Q: What does MACE-MPA-0 (machine-learned potential) give for Al₃NPAs (No. 156)?
A: The bulk modulus B is 93 GPa.

Q: What does PBE give for GaAl₆BP₈ (No. 111)?
A: The V/N is 19.6 Å^3/atom.

Q: What does EAM (force field) give for AuNi₂ (No. 139)?
A: The bulk modulus B is 141 GPa.

Task: estimate the PBEsol result for TiRuO₃ (No. 161).
Answer: reciprocal of the direction-averaged inverse hole effective mass 0.585 m0

Q: What does PBE give for CoNiSi4 (P4/mmm) (+1.5% uniaxial strain along [001], other dimensions held)?
A: The avg. NN distance r_NN is 2.333 angstrom, the smallest first-neighbour distance of nickel is 2.358 angstrom and the distance from nickel to the furthest atom in its first coordination sphere is 2.358 angstrom.

Q: What does PET-OMat-S (machine-learned potential) give for Cs2CdSe2O6 (R-3m) (+1.5% biaxial strain in the (10-10) plane)?
A: The V/N is 20.1 Å^3/atom.
In the lab, unstrained Cs2CdSe2O6 (R-3m) shows a volume of 18.52 Å³/atom (298 K, diffraction).

Q: What does PBE give for PbMgSSe (No. 156) (at p = 2 GPa)?
A: The a-axis length is 4.217 angstrom, the unit-cell parameter c is 23.08 angstrom, the density ρ is 4.801 g/cm³, the avg. NN distance r_NN is 2.603 angstrom and the ⟨d_NN⟩ (Mg site, 4-fold coordination) is 2.547 angstrom.

Q: What does PBE give for RhCo₃ (No. 166)?
A: The formation energy is 0.07 eV/atom.

Q: What does PBEsol give for ordered Hf₀.₅Zr₀.₅SSe (No. 5) (C2 configuration, 50% heteroatomic pairs)?
A: The formation energy is -1.07 eV/atom.

Task: estimate the HSE06 result for KLaHf2O6 (P4/mmm).
Answer: calculated direct band gap 5.199 eV

Q: What does PBEsol give for ordered InP₀.₂₅As₀.₅Sb₀.₂₅ (No. 25)?
A: The density ρ is 5.448 g/cm³, the avg. NN distance r_NN is 2.640 angstrom, the a-axis length is 4.349 angstrom, the cell length b is 4.349 angstrom, the unit-cell parameter c is 12.28 angstrom and the ⟨d_NN⟩ (In site, 4-fold coordination) is 2.663 angstrom.

Q: What does PBEsol give for Ti7V (P-6m2)?
A: The formation energy is 0.06 eV/atom.

Q: What does MACE-MPA-0 (machine-learned potential) give for ordered NiCuIn₀.₅Ga₀.₅ (No. 187)?
A: The VRH shear modulus G is 36.53 GPa, the Young's modulus (Voigt–Reuss–Hill average) is 100.4 GPa, the C11 is 214.1 GPa, the C12 is 149.2 GPa, the C13 is 56.53 GPa and the C33 is 253.5 GPa.

Task: estimate the PW91 result for ZnTe (No. 216).
Answer: V/N 29.2 Å^3/atom
Experimentally, it has a volume of 28.22 Å³/atom (diffraction).

Q: What does PBE give for ordered Zr₀.₅Hf₀.₅O₂ (No. 11) (at p = 6 GPa)?
A: The calculated direct band gap is 4.290 eV.

Task: estimate the PET-OMat-S (machine-learned potential) result for ordered Si₀.₅Ge₀.₅ (No. 194) (remark: without LO-TO splitting).
Answer: highest Γ-point phonon frequency 459 cm⁻¹
Experimentally, Si0.5Ge0.5 (diamond-type random alloy, Fd-3m) has a highest zone-centre phonon of 490 cm⁻¹ (film, 300 K, Raman scattering).